{"compound": "CsNaAg₂Se₂ (cesium sodium silver selenide)", "space_group": "P3̄m1, No. 164", "method": "PET-MAD-S 1.6 (machine-learned potential)", "atomic volume [Å3/atom]": 27}
{"compound": "BaLu₂S₄ (barium lutetium sulfide)", "space_group": "Fd3̄m, No. 227", "method": "DFT-PBEsol", "lowest Γ-point phonon frequency excluding acoustic modes (imaginary reported as negative) [1/cm]": 52.18, "mean high-frequency relative permittivity": 5.422, "directionally averaged long-wavelength refractive index": 2.328, "signed birefringence (nε − nω)": 0.000}
{"compound": "MgAl3", "space_group": "Pm-3m", "method": "PBEsol+SOC", "D(E) averaged from about 0.2 eV below to about 0.2 eV above EF [states/eV per atom]": 0.343}
{"compound": "NbRhSn half-Heusler", "method": "PET-OMAD-S (machine-learned potential)", "G_Hill [GPa]": 68.12, "E_VRH [GPa]": 178.0, "elastic modulus C11 [GPa]": 244.9, "elastic modulus C12 [GPa]": 108.0, "elastic modulus C44 [GPa]": 67.89, "polycrystalline Poisson's ratio ν (Hill average)": 0.307}
{"compound": "Sr₂InTaO₆ (strontium indium tantalum oxide)", "space_group": "C2/m, No. 12", "method": "DFT-PBEsol", "calculated density [g/cm^3]": 7.069, "nearest-neighbor distance averaged over all atoms [angstrom]": 2.098, "a-axis lattice constant [angstrom]": 9.885, "b lattice parameter [angstrom]": 5.728, "unit-cell parameter c [angstrom]": 5.767, "interaxial angle β in the conventional cell [°]": 125.3}
{"compound": "SrCu2GaSn", "space_group": "Imm2", "method": "DFT-r2SCAN", "ΔHf [eV per atom]": -0.3}
{"compound": "Ga₂SbBi", "space_group": "I4̄2d, No. 122", "system": "using the Al₂SbBi cell parameters", "method": "DFT-HSE06", "calculated band-gap energy [eV]": 0.0}
{"compound": "Ca₆TiS₈ (calcium titanium sulfide)", "space_group": "Fm3̄m, No. 225", "method": "DD-RSH-CAM", "calculated band-gap energy [eV]": 3.5}
{"compound": "Ti₃Rh₃Ni₂B (titanium rhodium nickel boride)", "space_group": "P6̄2m, No. 189", "method": "DFT-PBEsol", "atomic volume [Å3/atom]": 12}
{"compound": "Zr₆CN₅", "space_group": "P4/mmm, No. 123", "method": "SevenNet-l3i5 (machine-learned potential)", "bulk modulus K [GPa]": 242}
{"compound": "GaAlO₃ (gallium aluminum oxide)", "space_group": "R3m, No. 160", "system": "at a pressure of 1.5 GPa", "method": "PET-MAD-S 1.6+D3(BJ) (machine-learned potential)", "mean phonon thermal conductivity κph at a temperature of 300 K [W m⁻¹ K⁻¹]": 6.572, "lattice thermal conductivity perpendicular to the c axis at room temperature [W m⁻¹ K⁻¹]": 5.828, "κL along the c axis at room temperature [W m⁻¹ K⁻¹]": 8.060, "isotropic average of the lattice thermal conductivity tensor at room temperature in the absence of isotopic disorder [W m⁻¹ K⁻¹]": 6.596}
{"compound": "Ba₂Sr₂CuPdO₄Se₂", "space_group": "I4̄m2, No. 119", "method": "DFT-r2SCAN", "calculated band-gap energy [eV]": 0.0}
{"compound": "Li₂O (lithium oxide)", "space_group": "Fm3̄m, No. 225", "system": "(110) biaxial strain, ε = +2.4%", "method": "r2SCANh", "calculated band-gap energy [eV]": 6.4, "lab value": "unstrained Li2O (Fm-3m): band gap = 8.0 eV (single crystal)"}
{"compound": "W₂NbCN₂", "space_group": "Imm2, No. 44", "method": "DFT-PBEsol", "ΔHf [eV per atom]": -0.5}
{"compound": "Zr₂NbIn intermetallic", "space_group": "P4/mmm, No. 123", "method": "OFR2", "D(E) averaged from about 0.2 eV below to about 0.2 eV above EF [states/eV per atom]": 1.005, "Fermi-surface average of vF [10⁵ m/s]": 3.456}
{"compound": "PbMg5Se6", "space_group": "C2/m", "method": "DFT-PBEsol", "bulk modulus K [GPa]": 62}
{"compound": "VPd2Ni", "space_group": "P4/mmm", "method": "r2SCAN+rVV10", "remark": "doubtful: it includes the strain energy of another functional's geometry", "ΔHf [eV per atom]": -0.1}
{"compound": "Fe5Al4Si", "space_group": "P4/mmm", "method": "DFT-PBEsol", "atomic volume [Å3/atom]": 11}
{"compound": "CaCuO2", "space_group": "P4/mmm", "method": "DFT (LDA)", "atomic volume [Å3/atom]": 11}
{"compound": "HfTiAu2", "space_group": "P4mm", "system": "-2.25% biaxial strain in the (001) plane", "method": "HSE12", "atomic volume [Å3/atom]": 18}
{"compound": "MgZn₅S₄Se₂", "space_group": "P3m1, No. 156", "method": "DFT (LDA)", "electron band mass [m₀]": 0.15}
{"compound": "Co₂FeAl intermetallic", "space_group": "Fm3̄m, No. 225", "system": "(001) biaxial strain, ε = -3%", "method": "DFT (LDA)", "D(E) averaged from about 0.2 eV below to about 0.2 eV above EF [states/eV per atom]": 0.692, "Fermi-surface average of vF [10⁵ m/s]": 2.848, "spin polarisation near the Fermi level [%]": -38.14, "maximum local spin moment [Bohr magnetons]": 2.508, "strain energy [meV/atom]": 16.17, "mean in-plane stress σ∥ (positive = tensile) [GPa]": -5.848, "lab value": "CoFe0.5Al0.5 (Pm-3m): ordered moment = 2.68 μB (film, 10 nm, for Fe, 300 K, XMCD sum rules)"}
{"compound": "Sn3Si2C3", "space_group": "Fmm2", "system": "on the lattice of Ge3Si2C3", "method": "DFT-r2SCAN", "remark": "without LO-TO splitting", "maximum zone-center phonon frequency (no LO-TO splitting) [1/cm]": 933}
{"compound": "Fe₂CuAl₃ intermetallic", "space_group": "P4/mmm, No. 123", "method": "DFT-r2SCAN", "atomic volume [Å3/atom]": 12}
{"compound": "LaPtC₂ (lanthanum platinum carbide)", "space_group": "Amm2, No. 38", "method": "DFT-PBEsol", "atomic volume [Å3/atom]": 15}
{"compound": "Cs₂NaInBr₃Cl₃", "space_group": "Fmm2, No. 42", "method": "DFT-HSE06", "remark": "doubtful: it includes the strain energy of another functional's geometry", "energy of mixing ΔE_mix (reference states: Cs₂NaInCl₆ and Cs₂NaInBr₆, both in space group Fm3̄m) [meV/atom]": 4.158}
{"compound": "Ga₄AsP₃", "space_group": "P4̄3m, No. 215", "method": "DFT-r2SCAN", "ΔHf [eV per atom]": -0.5}
{"compound": "Nb₃Si₂ (niobium silicide)", "space_group": "P4/mbm, No. 127", "method": "DFT-PBEsol", "atomic volume [Å3/atom]": 16}
{"compound": "Au₂Al intermetallic", "space_group": "Cmc2₁, No. 36", "method": "HISS", "atomic volume [Å3/atom]": 17}
{"compound": "Hf₂PdIn intermetallic", "space_group": "P4/mmm, No. 123", "system": "using the Hf₂CuIn cell parameters", "method": "DFT-HSE06", "calculated band-gap energy [eV]": 0.0}
{"compound": "Y2Hf2O7", "space_group": "C2/m", "method": "DFT-PBEsol", "G_Hill [GPa]": 30.38, "E_VRH [GPa]": 83.58, "polycrystalline Poisson's ratio ν (Hill average)": 0.376, "polycrystalline P-wave velocity [km/s]": 4.982, "speed of sound (shear waves, polycrystal) [km/s]": 2.224}
{"compound": "Rb₂Na₂SeTe", "space_group": "P4mm, No. 99", "system": "using the Cs₂Na₂SeTe cell parameters", "method": "MS-PBEl", "calculated band-gap energy [eV]": 2.2}